Simulation summary

HSEsol run on cubic perovskite SnPbO₃ (No. 221) finished: calculated smallest direct gap = 3.681 eV; vs observed: SnPbO3 (Fd-3m): band gap = 2.8 eV (powder, UV-vis diffuse reflectance)
HSE06@PBE run on BN (No. 194), (0001) in-plane biaxial strain of +0.5% finished: calculated smallest direct gap = 4.881 eV; vs observed: BN (hexagonal (layered), P63/mmc): smallest direct gap = 6.42 eV (film, 300 K, photocurrent excitation spectroscopy)
GW (G0W0@PBE) run on vacancy-ordered double perovskite Cs2SnCl6 (Fm-3m), +1.5% biaxial strain in the (001) plane finished: calculated smallest direct gap = 5.251 eV; vs observed: unstrained Cs2SnCl6 (Fm-3m): optical gap = 4.89 eV (powder, diffuse reflectance)
DFT-LDA run on 3C-SiC (No. 216), ε = +2.4% along [001], all other strain components zero finished: calculated smallest direct gap = 4.488 eV; vs observed: unstrained SiC (3C, F-43m): smallest direct gap = 6.0 eV (298 K)
AM05 run on In3Ga2AlAs6 (C2) finished: calculated smallest direct gap = 0.181 eV
DFT-LDA run on YInAlN3 (I4mm), at 5 GPa finished: calculated smallest direct gap = 0.835 eV
PBE0@PBE run on LuF₃ (No. 164), +4.5% shear deformation between [11̄00] and [112̄0] finished: calculated smallest direct gap = 10.98 eV
r2SCAN meta-GGA run on Ru4GeSn3 (R3) (remark: doubtful: the gap is so narrow that the bands may be crossed or inverted) finished: calculated smallest direct gap = 0.137 eV
HSE06 hybrid DFT run on VNb₂TaO₁₀ (No. 81) finished: calculated smallest direct gap = 3.493 eV
r2SCAN+D3(BJ) run on AlGaIn₂O₆ (No. 146), uniaxially strained by +3% along [0001] finished: calculated smallest direct gap = 2.483 eV
HSE06@PBE run on BPS4 (I222) finished: calculated smallest direct gap = 3.318 eV; vs observed: BPS4 (alloy, Ibam): band gap = 3.3 eV (UV-vis-NIR spectroscopy)
PBE0 run on CdHgSe₂ (No. 156), external pressure of 1 GPa finished: calculated smallest direct gap = 1.224 eV
HSE06@PBE run on LiNa₂ClBr₂ (No. 156), (0001) in-plane biaxial strain of -2% finished: calculated smallest direct gap = 5.367 eV
GW (G0W0@LDA) run on 2H-GaAs finished: calculated smallest direct gap = 0.957 eV; vs observed: GaAs (cubic, F-43m): band gap = 1.42 eV (direct)
HSE06@PBE run on CdAs₂ (No. 98) finished: calculated smallest direct gap = 1.384 eV
HSEsol run on In3Al2P5 (R3m) finished: calculated smallest direct gap = 2.013 eV; vs observed: In3Al2P5 (alloy, P63mc): band gap = 2.23 eV (nanostructure, 300 K, photoluminescence)
GW (G0W0@PBEsol) run on CO₂ (No. 154), external pressure of 7.5 GPa finished: calculated smallest direct gap = 9.503 eV
rev-vdW-DF2 run on PbO (No. 64) finished: calculated smallest direct gap = 1.815 eV; vs observed: PbO (P4/nmm): smallest direct gap = 2.84 eV (300 K, optical absorption)
DFT-LDA run on GaB5N4P2 (Amm2) finished: calculated smallest direct gap = 0.611 eV
B3LYP run on CsI (No. 221), using the TlI cell parameters finished: calculated smallest direct gap = 5.261 eV; vs observed: CsI (B2 (CsCl type), Pm-3m): band gap = 6.4 eV (at zero pressure)
GW (G0W0@PBE) run on GeSi₃ (No. 156), (101̄0) in-plane biaxial strain of -1% finished: calculated smallest direct gap = 1.109 eV
HSE06@PBE run on Zr₃HfS₈ (No. 6) finished: calculated smallest direct gap = 2.097 eV
HSE06 hybrid DFT run on InSc₂Y₃N₆ (No. 156) finished: calculated smallest direct gap = 2.019 eV
HSE06@PBE run on CaF₂ (No. 62) finished: calculated smallest direct gap = 9.617 eV; vs observed: CaF2 (Fm-3m): smallest direct gap = 12.1 eV (far-UV reflectance)
HSE06 hybrid DFT run on Al₂SeS, sheet, under an in-plane biaxial strain of -1.5% finished: calculated smallest direct gap = 3.548 eV
HSEsol run on CuPt-ordered Ga₂PAs (No. 160), using the Al₂PAs cell parameters finished: calculated smallest direct gap = 1.749 eV; vs observed: GaP0.5As0.5 (alloy, F-43m): smallest direct gap = 2.04 eV (polycrystal, 1e+17 carriers per cm³, 300 K, electroreflectance)
PBE0 run on LiAgSe (P4/nmm), +2% biaxial strain in the (001) plane finished: calculated smallest direct gap = 2.494 eV
HSE06@PBE run on Al₂PAs (No. 6), ε = +1.6% along [010], all other strain components zero finished: calculated smallest direct gap = 2.046 eV
r2SCAN meta-GGA run on TlCu3HfSe4 (P-43m) finished: calculated smallest direct gap = 2.103 eV
HSE06@PBE run on Hf2Zr2S3Se5 (P3m1), +1% biaxial strain in the (0001) plane finished: calculated smallest direct gap = 1.981 eV
WC run on Ag₂ClBr (No. 166), (0001) in-plane biaxial strain of -3% finished: calculated smallest direct gap = 0.572 eV
HSE06 hybrid DFT run on HgCd₅Se₂Te₄ (No. 156) finished: calculated smallest direct gap = 0.602 eV